Calculations on K2HSCl [P21/m] with PET-MAD-S 1.6 (machine-learned potential) yield a ΔH_f of -1.44 eV per atom. With HSE, we obtain for rhombohedral In2O3 a calculated bandgap of 2.73 eV. Experimentally, it has a band gap of 3.0 eV (corundum type, approximate). Calculations on AgPbInS3 [Cm] with optB88-vdW+U yield a calculated minimum vertical band gap of 1.520 eV. Calculations on In2NaI2Cl [C2/c] with r²SCAN yield a mean atomic volume of 34.1 A^3/atom. With DFT-LDA, we obtain for 2H-WS2 (+1.5% biaxial strain parallel to (0001)) a calculated bandgap of 0.81 eV. In the lab, unstrained WS2 (P63/mmc) shows a band gap of 1.49 eV (scanning tunnelling spectroscopy). Calculations on ordered Mo0.5W2.5Co [P-4m2] with EAM (force field) yield a Hill-averaged shear modulus G_H of 113.7 GPa, a Young's modulus (Voigt–Reuss–Hill average) of 299.0 GPa, a maximum phonon frequency at Γ (simulation cell) of 343.0 cm^-1, a ΔE_mix vs. Pm-3n Mo3Co and Pm-3n W3Co of -3.81 meV/atom, a Poisson's ratio (Voigt–Reuss–Hill average) of 0.315 and a longitudinal sound velocity v_l (polycrystalline) of 5.284 km/s. Calculations on Nb4AsP3 [Pmm2] with LAK yield an electronic DOS in a window of about ±0.2 eV centered on the Fermi energy of 0.112 states/eV per atom. Calculations on ordered Cs1.25K0.75S0.5Se0.5 [Cm] (under uniaxial strain of +1.2% in the [100] direction) with GGA-PBEsol yield an ε(0) of 7.2. With GGA-PBEsol, we obtain for ordered CdSe0.25Te0.75 [Pm] (-1% biaxial strain parallel to (001)) (remark: without LO-TO splitting) a highest optical phonon frequency at Γ of 178 cm^-1. With mBEEF, we obtain for YScSe2 [R3m] a mean atomic volume of 22.5 A^3/atom. With rVV10, we obtain for VF2Cl2 [P2/c] (pressurized to 1.5 GPa) (remark: without LO-TO splitting) a highest optical phonon frequency at Γ of 588 cm^-1. Calculations on Nb2Ru [I4/mmm] with PET-OMAD-S (machine-learned potential) yield a bulk modulus K of 206 GPa. With r²SCAN, we obtain for ordered InP0.8Sb0.2 [Cm] (under uniaxial strain of +3% in the [100] direction) a mean atomic volume of 27.9 A^3/atom. Calculations on Sn3Ge2 [R3m] with r²SCAN+D3(BJ)-ATM yield a ΔH_f of 0.05 eV per atom. With PET-OMat-S (machine-learned potential), we obtain for MgC2 [P42/mnm] (-0.5% biaxial strain parallel to (001)) an elastic strain energy of 0.461 meV/atom and a ⟨σ_∥⟩ (tension positive) of -1.154 GPa. Calculations on KAlTe2 [C2] with r²SCAN (remark: without LO-TO splitting) yield a highest optical phonon frequency at Γ of 370 cm^-1.